Crystal; Symmetry; Case; Functional; Remark; Result; experiment
CuAu-I-type PdMn; -; -1.5% uniaxial strain along [110]; PBEsol+DMFT; -; "maximum dynamically screened moment of a d shell in the paramagnetic state 3.972 μ_B; maximum instantaneous local moment of a d shell 4.050 μ_B"; -
Li₃AlP₂ (lithium aluminum phosphide); Ibam; -; DFT (PBEsol); -; formation energy per atom -0.7 eV atom⁻¹; -
CsHF2; R-3m; -; DD-RSH-CAM; -; computed bandgap energy 12.7 eV; -
In2Ga6Se7S; P3m1; -0.5% biaxial strain in the (0001) plane; r²SCAN+D3(BJ); -; "lattice parameter a 3.774 Å; unit-cell parameter c 32.68 Å; D_calc 5.077 g/cc; average nearest-neighbor distance ⟨dNN⟩ 2.480 Å; shortest In–X distance (X in the first shell) 2.589 Å; maximum first-shell bond length around indium 2.608 Å"; -
Cd3HgZn2Te6; Cm; -; optPBE-vdW; -; formation energy per atom -0.4 eV atom⁻¹; -
FeCo₂AlC (iron cobalt aluminum carbide); P4/mmm; -; r2SCAN meta-GGA; -; cell volume per atom 11 Å^3/atom; -
W₂NbS₄Te₂; Cm; at 3 GPa; BEEF-vdW; -; DOS near EF (about ±0.2 eV) 0.451 states/eV per atom; -
ordered Sn₁.₅Ge₁.₅C; R3m; -; HSE06 hybrid DFT; -; computed bandgap energy 0.0 eV; -
ZrO₂ (zirconium dioxide); P4₂/nmc; -2% uniaxial strain along [001]; rigid-ion Morse (force field); doubtful; cell volume per atom 11 Å^3/atom; unstrained ZrO2 (P42/nmc): volume 11.16 Å³/atom (diffraction)
ordered AlP₀.₅As₀.₂₅Sb₀.₂₅; P3m1; -; PET-OMat-S (machine-learned potential); -; cell volume per atom 24 Å^3/atom; -
WTiC₂ (tungsten titanium carbide); R3̄m; -; DFT (PBEsol); -; "product of resistivity and electron mean free path in the ab plane 8.924 10⁻¹⁶ Ω m²; product of resistivity and electron mean free path along the c direction 12.84 10⁻¹⁶ Ω m²"; -
Al3Sc2Au2Zn; P-4m2; -; r²SCAN+SOC; -; DOS near EF (about ±0.2 eV) 0.356 states/eV per atom; -